Ti3MoRh2 (110) surface (space group No. 123), 6.6 Å thick / r2SCAN / work function 4.38 eV
CsRbAg6Te4 (space group C2/m) / r2SCAN / G_Hill 6.83 GPa / E_Hill 17.24 GPa / VRH Poisson's ratio 0.262 / aggregate compressional wave velocity VP 2.054 km/s / polycrystalline transverse sound velocity 1.167 km/s / elastic-constant Debye temperature TD 114.9 K
TiPt2Al (space group No. 123), neutral Al monovacancy (V_Al), 32-atom supercell, elemental reference states / MACE-MPA-0 (machine-learned potential) / energy of formation 1.64 eV
Ti4Cu2O (space group Fd-3m), Ni substituting for Cu, 1 in 8 / r2SCAN / substitution energy E_sub -0.71 eV
Ti6VRh5 (space group Cmmm) / PBEsol / atomic volume 14.3 A^3/atom
La2AsBi (space group No. 166) / PET-OMat-S (machine-learned potential) (remark: without LO-TO splitting) / highest phonon wavenumber at q = 0 (without LO–TO splitting) 134 cm-1
Ti4CuAl (space group No. 123), neutral Cu antisite on the Ti site (Cu_Ti) (next to 4 Al and 8 Ti), 24-atom supercell, elemental reference states / MS0 (remark: doubtful: it includes the strain energy of another functional's geometry) / energy of formation 0.43 eV
YSc3Ge8 (space group No. 21) / PBEsol (remark: doubtful: the cell and its end members may not have kept one structure) / enthalpy of mixing ΔH_mix from the I41/amd end members YGe2 and ScGe2 12.96 meV atom⁻¹
Na2TlPO4 (space group No. 121) / HSE06 / unit-cell edge length a 5.620 Å / lattice parameter c 7.486 Å / ρ 4.850 g/cm³ / average nearest-neighbor distance 1.907 Å / shortest interatomic distance 1.549 Å
Cs2Cd2OSe2 (010) surface (space group No. 12), 8.7 Å thick / HISS+SOC / theoretical Eg 2.82 eV
Cd6ZnSTe6 (space group No. 1), Ga dopant on a Cd site (Ga_Cd) (site 3 of 6), substitution level 1/12 / HSE06 / theoretical widest gap in the density of states around EF 1.162 eV / theoretical E_LUMO − E_HOMO 0.000 eV
HfNbAg (100) surface (space group No. 129), 8.5 Å thick / HSEsol (remark: doubtful: it includes the strain energy of another functional's geometry) / surface energy per unit area 2.13 J m⁻²
NbIr, (001)-oriented slab, around 10 angstroms thick, outermost niobium swapped out for tantalum / PBEsol / average nearest-neighbor distance 2.684 Å / vertical distance between the top and bottom atoms 7.586 Å / distance from a substituted site to the nearest host atom in the film 2.651 Å
CrNi5 (space group No. 123) / LDA (remark: doubtful) / net magnetization 0.30 μ_B/atom
ZrPd2Au (100) surface (space group No. 139), 4.0 Å thick / r2SCAN+SOC (remark: doubtful: it includes the strain energy of another functional's geometry) / surface energy per unit area 1.94 J m⁻²
LaSc2Ga2 (100) surface (space group No. 139), 4.4 Å thick / PBEsol / surface energy per unit area 1.22 J m⁻²
cubic TiAl3, W dopant on a Ti site (W_Ti), with 12.5% tungsten / rMS-RPBEl / DOS within ~0.4 eV of EF 0.566 states/eV per atom
ordered In0.25Ga0.25Al0.5N (space group No. 82) / r2SCAN / theoretical widest gap in the density of states around EF 2.572 eV / theoretical E_LUMO − E_HOMO 2.572 eV
Mg2Y3In (space group No. 164) / optB86b-vdW (remark: doubtful: it includes the strain energy of another functional's geometry) / ΔEf -0.28 eV per atom
ordered Sn0.5Ge0.5S0.5Se1.5 (space group No. 11), Cl dopant on a S site (Cl_S), substitution level 1/4 / r2SCAN+D3(BJ) / unit-cell edge length a 6.208 Å / b lattice parameter 3.689 Å / lattice parameter c 12.73 Å / average distance from the impurity site to the 3 nearest atoms 2.795 Å / change in cell volume per atom 1.686 %
Nb5Se4 (space group No. 87) / HSEsol / theoretical Eg 0.00 eV; vs expt.: band gap = 0 eV (a metal, no gap)
YRh3P (100) surface (space group No. 107), 5.9 Å thick / HSE06 (remark: doubtful: it includes the strain energy of another functional's geometry) / surface energy per unit area 1.79 J m⁻²
LuClBr2 (space group No. 12) / r2SCAN+D3(BJ) / hole conductivity effective mass (directional harmonic mean) 1.316 m0 / G_Hill 6.17 GPa / E_Hill 15.88 GPa / VRH Poisson's ratio 0.288
Ti3TaC2N2 (space group R-3m), (11-20) surface, 6.1 Å film / PBEsol / DOS within ~0.2 eV of EF 0.453 states/eV per atom